Simulation summary

PET-OMat-S (machine-learned potential) gives lonsdaleite (C) in P63/mmc an atomic volume of 5.7 Å3/atom. When C (P63/mmc) is measured, the volume is 5.66 Å³/atom (diffraction).

PET-OMAD-S (machine-learned potential) gives hexagonal tantalum nitride in P-62m (-3% biaxial strain in the (0001) plane) an atomic volume of 10.7 Å3/atom. Experiment gives unstrained TaN (P-62m) a volume of 11.34 Å³/atom (diffraction).

PET-OMat-S (machine-learned potential) gives orthorhombic ordered Si1.5Ge0.5C in Pmm2 a modulus of rigidity (Hill average) of 89.25 GPa and a VRH Young's modulus of 219.6 GPa.

DFT-PBEsol predicts that tetragonal iron in I4/mmm (-1.6% uniaxial strain along [100]) has a net spin moment of 0.00 μ_B/atom. In experiments on Fe (bct, I4/mmm), the saturation moment per atom is 2.2 μB (40 K, 0.8 nm film on MgO(001), Au capped, polarised neutron reflection).

vdW-DF-cx gives trigonal Ru3Co2Ni intermetallic in P-3m1 (on the lattice of Fe3Co2Ni) a net spin moment of 0.41 μ_B/atom.

hybrid DFT (HSE06) gives a 2D form of YInTe2Cl2 (+2.4% biaxial strain in its plane) a calculated band gap Eg of 2.73 eV.

DFT-PBE gives monoclinic Ta3W4Ag intermetallic in Pm (+0.5% uniaxial strain along [010]) an a of 2.758 Å, a unit cell dimension b of 4.678 Å, a lattice parameter c of 10.61 Å, a mass density of 16.89 g/cm^3, an avg. NN distance rNN of 2.742 Å and a smallest first-neighbour distance of tungsten of 2.697 Å.

DFT-PBE predicts that monoclinic barium lanthanum niobium oxide (Ba2LaNbO6) in C2/m has a bulk modulus K of 119 GPa.

DFT-PBEsol gives tetragonal MnCuGa2 intermetallic in P4/mmm a mass density of 8.281 g/cm^3, an avg. NN distance rNN of 2.601 Å, an a of 2.685 Å, a lattice parameter c of 7.177 Å and an average distance from the Cu site to its 8 nearest neighbors of 2.633 Å.

DFT-PBEsol predicts that trigonal Al3PAs2 in P3m1 (at 3 GPa) has an atomic volume of 21.3 Å3/atom.

AM05 gives cubic TaAg3 intermetallic in Pm-3m a DOS within ~0.2 eV of EF of 1.783 states/eV per atom.

DFT (LDA) predicts that trigonal lead tin phosphide (PbSnP2) in P3m1 has an atomic volume of 29.5 Å3/atom.

DFT (LDA) predicts that orthorhombic ordered Sn0.125Si0.875 in Pmm2 has an atomic volume of 21.0 Å3/atom.

DFT (LDA) gives rhombohedral CoNi2Cu2 intermetallic in R3m (at 15 GPa) a DOS within ~0.2 eV of EF of 0.915 states/eV per atom, a spin polarization near the Fermi level of -48.61 % and a maximum site-projected spin moment of 1.411 Bohr magnetons.

DFT-PBEsol predicts that rhombohedral ordered Sn0.2Si0.8C in R3m (+2.4% biaxial strain in the (11-20) plane) has an a of 3.225 Å, a lattice parameter c of 40.15 Å, a mass density of 4.076 g/cm^3, an avg. NN distance rNN of 1.934 Å, a smallest first-neighbour distance of silicon of 1.882 Å and a first-shell Si bond distance (max.) of 1.975 Å.

PET-OMAD-S (machine-learned potential) predicts that tetragonal hafnia in P42/nmc (+1.5% biaxial strain in the (001) plane) has an atomic volume of 11.1 Å3/atom. As measured, unstrained HfO2 (P21/c) has a volume of 11.53 Å³/atom (diffraction).

DFT (r2SCAN) predicts that Sn7Si in P3m1 has a modulus of rigidity (Hill average) of 27.06 GPa, a VRH Young's modulus of 67.86 GPa, an elastic tensor component C11 of 84.08 GPa, an elastic tensor component C12 of 30.78 GPa, an elastic tensor component C13 of 21.61 GPa and an elastic tensor component C33 of 97.22 GPa.

rev-vdW-DF2 gives tetragonal barium oxide in P4/nmm (remark: doubtful) a direction-averaged hole mass mh (harmonic mean) of 1.642 m_e.

PET-OMat-S (machine-learned potential) gives Fe3CoB4 in Pm a modulus of rigidity (Hill average) of 143.7 GPa and a VRH Young's modulus of 364.8 GPa.

DFT-PBEsol predicts that orthorhombic ordered Zr0.5Ti0.5O2 in Pmma (-1.5% uniaxial strain along [010]) has an atomic volume of 12.7 Å3/atom.

rigid-ion Morse (force field) predicts that rock-salt zinc oxide in Fm-3m (+1% biaxial strain in the (001) plane, other dimensions held) (remark: without LO-TO splitting) has a highest phonon wavenumber at q = 0 (without LO–TO splitting) of 333 cm-1. In experiments on ZnO (P63mc), the highest zone-centre phonon is 552 cm⁻¹ (the silent B1 mode, at 10 K, by inelastic neutron scattering, on a single crystal).

MACE-MPA-0 (machine-learned potential) gives tetragonal barium lead hafnium oxide (Ba2PbHf3O9) in P4/mmm (at 4 GPa) an atomic volume of 14.4 Å3/atom.

DFT-PBEsol gives orthorhombic zirconium niobium titanium silicide (Zr3NbTi4Si8) in Pmm2 a DOS within ~0.4 eV of EF of 0.584 states/eV per atom.

DFT-PBE gives YScFe2O6 in P-3m1 a spin polarization near the Fermi level of 22.18 %.